DFT-PBE gives Cu2O [Pn-3m] (-1.5% uniaxial strain along [001]) a calculated energy gap of 0.42 eV. In the lab, unstrained Cu2O (cuprite, Pn-3m) shows a band gap of 2.17 eV.
DFT-r2SCAN predicts that zirconium titanate [No. 13] (+2% biaxial strain in the (010) plane) has a calculated minimum vertical band gap of 3.329 eV. In experiments on unstrained ZrTiO4 (alloy, Pbcn), the band gap is 3.65 eV (diffuse reflectance at room temperature).
PET-OMat-S (machine-learned potential) predicts that YAP (yttrium orthoaluminate) (+1% uniaxial strain along [001]) has an atomic volume of 10.5 Å³/atom. Experiment gives unstrained YAlO3 (P63/mmc) a volume of 12.34 Å³/atom (diffraction).
DFT-PBE gives Hf3Nb3C5 [No. 8] (-1% biaxial strain in the (100) plane) an atomic volume of 12.8 Å³/atom.
PET-MAD-S 1.6 (machine-learned potential) gives rock salt calcium sulfide [No. 225] (at 3 GPa) an atomic volume of 22.2 Å³/atom. Experiment gives CaS (Fm-3m) at ambient pressure a volume of 23.03 Å³/atom (diffraction).
RPBE predicts that NaBiRu2O6 [No. 146] has a D(E) averaged from about 0.2 eV below to about 0.2 eV above EF of 0.427 states/eV per atom, a spin polarisation near the Fermi level of -51.77 % and a max. atomic spin moment ms of 1.079 μ_B.
DFT (LDA) predicts that InGaSb2 [No. 156] (remark: doubtful) has a G_Hill of 24.69 GPa, a Young's modulus E in the Hill approximation of 63.56 GPa, an elastic stiffness c11 of 83.68 GPa, an elastic stiffness c12 of 36.35 GPa, an elastic stiffness c13 of 26.17 GPa and an elastic stiffness c33 of 103.8 GPa.
LDA (VWN) gives a sheet of HfNbSe4 (+1% uniaxial strain in its plane, at right angles to a shortest lattice vector) a D(E) averaged from about 0.2 eV below to about 0.2 eV above EF of 0.434 states/eV per atom.
PBEsol+D3(BJ) predicts that AlBN2 [No. 160] (+1% uniaxial strain along [0001], other dimensions held) has a ⟨ε∞⟩ of 4.912, an orientationally averaged refractive index in the long-wavelength limit of 2.216 and a birefringence n∥ − n⊥ relative to the optic axis of 0.001.
PET-OMat-S+D3(BJ) (machine-learned potential) gives Ga4P2AsSb [Pm] (remark: without LO-TO splitting) an ω_max(Γ) of 349 cm^-1.
DFT-PBEsol predicts that NbZr3O8 [No. 115] (-3% biaxial strain in the (001) plane, other dimensions held) (remark: doubtful) has a D(E) averaged from about 0.4 eV below to about 0.4 eV above EF of 0.269 states/eV per atom and an energy relative to the unstrained structure of 41.43 meV per atom.
DFT-PBE predicts that PtNi3Ge4 [Pm] has a D(E) averaged from about 0.2 eV below to about 0.2 eV above EF of 0.333 states/eV per atom.
DFT-PBE predicts that cubic cesium lead bromide [No. 221] (at 0.5 GPa) has an average electron effective mass of 0.22 m_e.
DFT-PBEsol predicts that MgZnSbI [P3m1] has a lowest zone-center optical phonon frequency (negative if imaginary) of 30.30 cm^-1.
rVV10 predicts that Mo2SeTe3 [No. 156] (+2% uniaxial strain along [0001], other dimensions held) has an energy relative to the unstrained structure of 1.445 meV per atom and a uniaxial stress (+ tensile, − compressive) of 0.870 GPa.
DFT-PBE predicts that TiCo2Al2 [No. 139] (+2% biaxial strain in the (001) plane) has a D(E) averaged from about 0.2 eV below to about 0.2 eV above EF of 0.972 states/eV per atom, a spin polarisation near the Fermi level of -25.10 %, a max. atomic spin moment ms of 1.353 μ_B, an energy relative to the unstrained structure of 3.088 meV per atom and a mean biaxial stress (tension positive) of 1.726 GPa.
DFT-PBE gives 15R-silicon carbide an E_form of -0.27 eV atom⁻¹. In the lab, it shows a formation enthalpy of -65.6 kJ/mol (15R, 298 K).
DFT-PBEsol gives Co3NiC2 [No. 6] (+1.2% biaxial strain in the (001) plane) an atomic volume of 9.0 Å³/atom.
DFT (LDA) gives CuFe7C2 [P4/mmm] (-1.5% biaxial strain in the (001) plane) a lattice constant a of 5.115 angstrom, a c-axis lattice parameter of 3.721 angstrom, a crystal density of 8.162 g/cm³, an average nearest-neighbor distance of 1.965 angstrom, a shortest center-to-vertex distance in the Fe coordination polyhedron of 1.799 angstrom and a longest Fe bond length in the first coordination shell of 2.595 angstrom.
DFT-PBE gives Co3Ni5Si8 [Pm] (+2% uniaxial strain along [001]) an atomic volume of 12.1 Å³/atom.
DFT (LDA) gives demicheleite-(Br) (bismuth sulfobromide) [No. 62] an average electron effective mass of 0.38 m_e.
PW91 gives Cd2AsCl [No. 156] (+2% uniaxial strain along [0001], other dimensions held) (remark: without LO-TO splitting) an ω_max(Γ) of 201 cm^-1.
PBE0 gives Bi2AuCuS4 [No. 6] (+1.5% biaxial strain in the (001) plane) (remark: doubtful: the step to a band edge, which was taken from another method's bands, may not hold here) a calculated energy gap of 1.44 eV.
DFT-PBE predicts that MgHgZn2S4 [P3m1] has an average electron effective mass of 0.15 m_e.
r2SCAN+SOC predicts that a nanosheet of molybdenum diselenide has an electron affinity (EA) of 3.84 eV.
DFT (LDA) predicts that LiLaIn6 [P4/mmm] (+1% uniaxial strain along [110]) has a D(E) averaged from about 0.2 eV below to about 0.2 eV above EF of 0.499 states/eV per atom.
DFT-PBEsol gives Ag2In2Sn [No. 8] (+2% biaxial strain in the (100) plane) a D(E) averaged from about 0.2 eV below to about 0.2 eV above EF of 0.387 states/eV per atom, an energy relative to the unstrained structure of 0.941 meV per atom and a mean biaxial stress (tension positive) of 0.696 GPa.
DFT-PBEsol predicts that K4SrSe2I2 [P4/mmm] has an average electron effective mass of 0.34 m_e.
PET-OMAD-S (machine-learned potential) predicts that RuFe3C4 [No. 146] (-2.25% biaxial strain in the (11-20) plane) has an energy relative to the unstrained structure of 13.79 meV per atom and a mean biaxial stress (tension positive) of -11.66 GPa.
HSE06@PBE gives GeSi5 [C2/m] a calculated energy gap of 1.09 eV.
WC gives CuTaCo2 [No. 123] (on the lattice of TiTaCo2) a D(E) averaged from about 0.2 eV below to about 0.2 eV above EF of 1.178 states/eV per atom, a ⟨vF⟩ of 2.603 10⁵ m/s, a spin polarisation near the Fermi level of -1.46 % and a max. atomic spin moment ms of 0.059 μ_B.
DFT (LDA) gives alpha-tin [No. 227] (at 1.5 GPa) a D(E) averaged from about 0.2 eV below to about 0.2 eV above EF of 0.051 states/eV per atom.